Formula; Symmetry; Case; measured; Theory; Remark; Result
Zr2PdGa; P4/mmm; -; -; rev-vdW-DF2; doubtful; mean Fermi velocity 3.328 10⁵ m/s
Cs2K2Cd4AsP3; Cm; at 1 GPa; -; PBEsol; -; lowest optical phonon at the zone centre (negative if imaginary) 39.56 cm⁻¹
rock-salt InSe; Fm-3m; -; InSe (gamma (layered), R3m): highest zone-centre phonon 227 cm⁻¹ (Raman); PET-OMAD-S (machine-learned potential); without LO-TO splitting; highest zone-center phonon 100 cm-1
2H delafossite AlCuO₂; -; -0.8% (10-10) biaxial strain; unstrained AlCuO2 (P63/mmc): volume 9.99 Å³/atom (diffraction); MACE-MPA-0 (machine-learned potential); -; volume 10.2 Å³/atom
YTi2InC; P4/mmm; -; -; r2SCAN; -; resistivity times mean free path, ρλ (along c) 16.09 10⁻¹⁶ Ω m²
InPtRu₂; I4/mmm; -; -; LDA; -; "density of states within about 0.2 eV of the Fermi level 0.957 states/eV per atom; mean Fermi velocity 3.097 10⁵ m/s"
TaGaSe₄; P2/c; same cell size and shape as InTaSe₄; -; LDA; doubtful: the gap is so narrow that the bands may be crossed or inverted; calculated band gap 0.05 eV
AgAuCa; Imm2; -; -; LAK; -; density of states within about 0.2 eV of the Fermi level 0.316 states/eV per atom
hexagonal La2O3; P-3m1; +2.4% biaxial strain in the (10-10) plane, other dimensions held; -; PET-OMat-S (machine-learned potential); -; "energy relative to the unstrained cell 13.30 meV/atom; mean in-plane stress, positive in tension 5.082 GPa"
CoPdO₂ delafossite; -; +2.4% (0001) biaxial strain; -; PET-MAD-S 1.6 (machine-learned potential); -; "energy relative to the unstrained cell 15.64 meV/atom; mean in-plane stress, positive in tension 9.753 GPa"
AgCuGeS₂Te; Cm; -; -; r2SCAN; -; electron effective mass 0.12 m_e
AlInSc₃N₅; Imm2; -; -; r2SCAN; -; formation energy -1.49 eV/atom
WSCl₄; P-1; pressurized to 0.5 GPa; -; r2SCAN; -; calculated smallest direct gap 2.005 eV
Ti₃W; Cmmm; -; -; rev-vdW-DF2; -; volume 16.4 Å³/atom
CuCo₂Ti₃; P4/mmm; -; -; PBEsol; -; "density of states within about 0.4 eV of the Fermi level 1.189 states/eV per atom; largest spin moment on one atom 0.000 μB"
CaTl₂F₄; I4/mmm; -; -; HSEsol; -; volume 19.0 Å³/atom
SnAu₂; P4/nmm; -; -; r2SCAN; -; volume 20.5 Å³/atom
VC2; P6/mmm; on the lattice of VB2; -; PBEsol+DMFT; -; "largest lasting moment of a d shell in the paramagnet 0.339 μB; largest instantaneous moment of a d shell 1.838 μB; mass enhancement of the quasiparticles 1.317"
CdPbSSe; P6₃mc; same cell size and shape as HgCdSSe; -; AM05; -; calculated band gap 0.54 eV
TlLiC; F-43m; -; -; WC; -; volume 14.1 Å³/atom
Sr5EuMg2Ag4; I4/mmm; -; -; PBEsol; -; "density of states within about 0.4 eV of the Fermi level 1.194 states/eV per atom; spin polarisation near the Fermi level 35.91 %; shear modulus (Hill average) 14.10 GPa; Young's modulus (Hill average) 36.34 GPa; elastic constant C11 51.02 GPa; elastic constant C12 14.95 GPa"
Ga₂B₂P₃Sb; R3m; same cell size and shape as Al₂B₂P₃Sb; -; SCAN; -; calculated band gap 0.84 eV
ZrMn2O6; P-31m; at 7.5 GPa; -; MACE-MPA-0 (machine-learned potential); "not the ground state; without LO-TO splitting"; highest zone-center phonon 720 cm-1
dhcp Pd; -; -1.6% uniaxial strain parallel to [11-20]; -; PBEsol; -; lowest optical phonon at the zone centre (negative if imaginary) 52.94 cm⁻¹